HfCrN2 (space group P-6m2)
functional: DFT-LDA
remark: doubtful
DOS within ~0.2 eV of E_F: 0.392 states/eV per atom

As2BaCdO7 (space group P-1), +3% biaxial (001) strain at constant perpendicular cell length
functional: DFT (PBE)
calculated minimum direct energy gap: 2.635 eV

Co3GeIrSi (space group Pm)
functional: SevenNet-0 (machine-learned potential)
remark: without LO-TO splitting
top zone-centre optical mode: 389 cm⁻¹

Bi2Mo3Zr3 (space group R32), (0001) biaxial strain, ε = -1%
functional: r2SCAN+SOC
remark: doubtful
DOS within ~0.2 eV of E_F: 0.504 states/eV per atom

KO6Sn2Y (space group P4/mmm)
functional: HSE06@PBE
calculated minimum direct energy gap: 4.075 eV

CdCo3Mg2O6 (space group R3)
functional: DFT (PBEsol)
remark: not the ground state
ΔH_f: -1.3 eV per atom

IIn4SSe2 (space group Cm)
functional: rev-vdW-DF2
cell volume per atom: 30 A^3/atom

AsFe2 (space group P4/nmm)
functional: DFT-LDA
remark: doubtful: it includes the strain energy of another functional's geometry
ΔH_f: -0.2 eV per atom

Cd2Cl6Zn (space group C2/m)
functional: PET-OMat-S+D3(BJ) (machine-learned potential)
cell volume per atom: 24 A^3/atom

Fe2CoNi (space group P4/mmm), -1.5% uniaxial strain along [100]
functional: DFT-LDA
remark: doubtful: it includes the strain energy of another functional's geometry
energy difference ΔE with respect to the unstrained lattice: -3.702 meV atom⁻¹

HfTa2ZrSi4 (space group Pmm2), +1% biaxial strain in the (001) plane
functional: DFT (r2SCAN)
DOS within ~0.2 eV of E_F: 0.391 states/eV per atom
energy difference ΔE with respect to the unstrained lattice: 2.183 meV atom⁻¹
mean in-plane stress (negative in compression): 2.034 GPa

Co6Ge5SiTi (space group P6mm)
functional: DFT (PBEsol)
magnetic moment per atom: 0.0 μB/atom

ordered Hg0.5Zn0.5S (space group P63mc)
functional: PBE+U
average electron effective mass: 0.08 m0

AlPb6SnZr10 (space group P-31m)
functional: DFT (r2SCAN)
ΔH_f: -0.5 eV per atom

cotunnite-type CaH2 (space group Pnma), -1.6% biaxial strain in the (010) plane
functional: DFT (PBE)
energy difference ΔE with respect to the unstrained lattice: 1.936 meV atom⁻¹
mean in-plane stress (negative in compression): -1.646 GPa

ordered Zr0.75Ti0.25S2 (space group Pmm2)
functional: SevenNet-0 (machine-learned potential)
remark: doubtful: it relaxed to a cell whose proportions differ from the given one's by over 8%
cell volume per atom: 27 A^3/atom

HfS6TaV (space group P3m1)
functional: PW91
magnetic moment per atom: 0.1 μB/atom

Sn2PbSi (space group R3m)
functional: DFT-LDA
DOS within ~0.2 eV of E_F: 0.111 states/eV per atom

Cd4S3Se3Zn2 (space group P3m1), (0001) biaxial strain, ε = +1.5%
functional: Stillinger-Weber (force field)
cell volume per atom: 25 A^3/atom

γ-HTi (space group P42/mmc), (001) biaxial strain, ε = +1.5%
functional: PW91
cell volume per atom: 10 A^3/atom

BaEu2S7Zr2 (space group I4/mmm)
functional: PBE+U
magnetic moment per atom: 1.2 μB/atom

ordered Ba0.5Sr0.5Sb2O6 (space group P2/m)
functional: DFT (PBE)
calculated minimum direct energy gap: 3.107 eV

zinc-blende GaN (space group F-43m)
functional: DFT (PBEsol)
G_H: 105.4 GPa
VRH-averaged elastic modulus E: 266.4 GPa
energy relative to wurtzite: 5.94 meV atom⁻¹
ν_H: 0.263
hardness (Vickers, empirical estimate): 15.92 GPa
experiment: Knoop hardness = 1830 kgf/mm², or 17.95 GPa (zincblende); GaN (F-43m): Young's modulus = 293 GPa (film, Berkovich nanoindentation); GaN (P63mc): shear modulus = 120 GPa (isotropic average), Poisson's ratio = 0.18 (single crystal, 298 K)

ordered In1.5Al1.5N2Sb (space group P3m1)
functional: rSCAN
remark: doubtful: it includes the strain energy of another functional's geometry
ΔH_f: -0.1 eV per atom

CaO2Zn (space group P-6m2)
functional: rigid-ion Morse (force field)
remark: without LO-TO splitting
top zone-centre optical mode: 660 cm⁻¹

Al2Ga3InN6 (space group Cm), +2% uniaxial strain parallel to [010]
functional: RPBE
average electron effective mass: 0.20 m0

CV2 (space group P-3m1), (0001) biaxial strain, ε = +2.25%
functional: DFT (r2SCAN)
DOS within ~0.2 eV of E_F: 0.462 states/eV per atom
average v_F: 2.302 10⁵ m/s
energy difference ΔE with respect to the unstrained lattice: 18.49 meV atom⁻¹
mean in-plane stress (negative in compression): 11.63 GPa

GeSn2N4 (space group I-42d), at 8 GPa
functional: PET-OMat-S (machine-learned potential)
lowest optical phonon frequency at Γ (imaginary shown as negative): 88.12 cm⁻¹

BiSb3Se4Te2, sheet
functional: DFT (PBEsol)
ionization potential: 5.5 eV

Mg3ZnO4 (space group P4/mmm)
functional: optB88-vdW
calculated band-gap energy: 2.7 eV

tetragonal O3PbTi (space group P4mm), (001) biaxial strain, ε = -1.6%
functional: revTPSS
remark: doubtful: it relaxed to a cell whose proportions differ from the given one's by over 8%
calculated band-gap energy: 1.6 eV

LaLuSi2O7 (space group C2)
functional: HSE06@PBE
calculated band-gap energy: 6.7 eV